In2TeS4 (I4/m) / Boltzmann equation in r²SCAN / share of the lattice thermal conductivity that is tunnelling between modes at 300 K by the Boltzmann equation in r2SCAN 3.00 % / ratio of the best direction's lattice thermal conductivity to the worst's at 300 K by the Boltzmann equation in r2SCAN 1.20 / lattice thermal conductivity in its worst direction at 300 K by the Boltzmann equation in r2SCAN 3.90 W/(m K) / mean width of the phonons, as a share of their frequency, at 300 K by the Boltzmann equation in r2SCAN 3.11 % / mean lattice thermal conductivity at 300 K by the Boltzmann equation in r2SCAN 4.16 W/(m K) / mean lattice thermal conductivity in r2SCAN at 300 K in grains of 20 nm 1.54 W/(m K)
FeOCl (Pmmn) / r²SCAN+U+rVV10 / energy of formation -1.42 eV/atom; vs measured: formation enthalpy = -414.2 kJ/mol, or -1.431 eV/atom (powder, 298 K, calorimetry)
Dion–Jacobson RbCa2Nb3O10, (001) slab / r2SCAN / surface energy 0.25 J/m2
Ho3Ag4Sn4 (No. 71) / r2SCAN / volume 22.9 Å³/atom
Sr3Mg3Hg8 (No. 71) / r2SCAN / energy of formation -0.43 eV/atom
SiSe (No. 62) / r²SCAN+rVV10 / energy of formation 0.03 eV/atom
MgCd3S4 (P-43m) / HSEsol / net moment 0.00 μB/atom
CsTlMnCl4 (No. 129) / r²SCAN+U / density 4.17 g/cm³ / energy above competing phases 18 meV/atom
BaAg3Al5 (No. 63), (021) slab / PBEsol / work function 3.49 eV
Ti4GaC3 (No. 194) / phonons alone in r²SCAN, at 300 K / mean free path of electrons at 300 K in r2SCAN, with any correction for spin-orbit coupling 13.4 nm / phonon-limited resistivity at 300 K in r2SCAN, with any correction for spin-orbit coupling 19.20 μΩ cm
Lu2HgO4 (No. 12), (111) slab / r2SCAN / surface energy 0.85 J/m2
ZnGa2GeN4 (No. 31), temperature: 600, bands: hse06, carriers: holes, doping: 19 / AMSET without the carriers' screening of phonons (r²SCAN's bands fitted to HSE06's, with spin-orbit coupling) / Seebeck coefficient with 10¹⁹ holes per cm³ at 600 K by AMSET 480 μV/K / peak power factor with holes at 600 K by AMSET 12.3 μW/(cm K²) / peak power factor with holes at 600 K by AMSET along the best axis 13.9 μW/(cm K²) / ratio of the best axis's peak power factor with holes at 600 K by AMSET to the worst axis's at that doping 1.2 / peak figure of merit with holes at 600 K for an assumed lattice 0.54
trigonal PtBi2 (No. 157) / rev-vdW-DF2 / net moment 0.00 μB/atom
CdIn4I6 (No. 128), (314) slab / r2SCAN (remark: perhaps lowered by a distortion) / surface energy 0.11 J/m2
Rb2GeSe3 (No. 12) / HSE06 / volume 36.0 Å³/atom; vs measured: volume = 33.99 Å³/atom (diffraction)
ordered Hg0.5Cd0.5Te (No. 160), (11-20) slab / r²SCAN+rVV10 / ionization energy 5.26 eV
NdCoSi3 (No. 107) / r2SCAN / plasma energy in r2SCAN 3.97 eV / resistivity at 300 K of a square wire 8 nm wide in r2SCAN 39.6 μΩ cm / phonon-limited resistivity at 77 K by Ziman's formula in r2SCAN 2.65 μΩ cm / Drude lifetime of the electrons at 300 K in r2SCAN 12.1 fs / rise of the phonon-limited resistivity with temperature at 300 K 0.399 % per K / ratio of the highest to the lowest resistivity by direction in r2SCAN 1.50
Ba4In2O7 (P21/c) / r2SCAN / shear modulus 29 GPa / Young's modulus 76 GPa
NiZnAl4 (I41/amd) / isotropic Eliashberg theory in r²SCAN / superconducting temperature by isotropic Eliashberg theory in r2SCAN, with any correction for spin-orbit coupling 0.0 K
Y8TiN6 (No. 148), (2-1-16) slab / r2SCAN / work function 2.59 eV
Al2VO5 (No. 63) / r²SCAN+U, with HSE06's ε∞ / highest vibration at Γ, with the longitudinal shift 944 cm⁻¹ / largest principal refractive index 2.02
Ti3InN (No. 221), gap: HSE06, wavelength: 365, period: 100, width: 30, height: 150 / PBEsol, with independent particles / film's refractive index n at 365 nm 2.27 / film's extinction coefficient k at 365 nm 2.39
V6Mo5Ir (No. 71), (101) slab / r2SCAN / work function 4.10 eV
Ca2RuGe2 (No. 12) / r²SCAN+rVV10, from the optical spectrum / plasma energy of the free electrons 2.63 eV
ZrAsTe (Immm) / r²SCAN+D4 / bulk modulus 71 GPa
Li2PbF6 (No. 162) / PBE0 / electronic permittivity 2.30 / lowest optical vibration at Γ 146 cm⁻¹ / highest vibration at Γ, with the longitudinal shift 569 cm⁻¹
NiIr3Si2 (P21/m), (210) surface, no spin / r2SCAN / surface energy 1.95 J/m2
YPtGe (Pnma) / the Boltzmann equation for a metal (on r²SCAN's electron-phonon coupling, with PBEsol's spin-orbit correction) / mean free path of electrons at 300 K in r2SCAN, with any correction for spin-orbit coupling 5.6 nm / phonon-limited resistivity at 300 K in r2SCAN, with any correction for spin-orbit coupling 37.94 μΩ cm / resistivity at 300 K of a square wire 8 nm wide in r2SCAN, with any correction for spin-orbit coupling 37.1 μΩ cm / Drude lifetime of the electrons at 300 K in r2SCAN, with any correction for spin-orbit coupling 8.8 fs / ratio of the highest to the lowest resistivity by direction 2.21 / phonon-limited resistivity at 300 K along the best direction 24.96 μΩ cm
CaRhAs2 (No. 62), (210) slab / r²SCAN+rVV10 / work function 4.50 eV
KLiZnO2 (C2/m) / HSE06 / volume 12.9 Å³/atom
Ga2BP3O12 (No. 176) / HSE06, on the structure from r²SCANh, of the electrons alone, at long wavelengths / refractive index in HSE06 1.641 / birefringence in HSE06 0.023
Ho3FeO6 (No. 148) / r2SCAN (remark: 4f moments left out) / net moment 0.00 μB/atom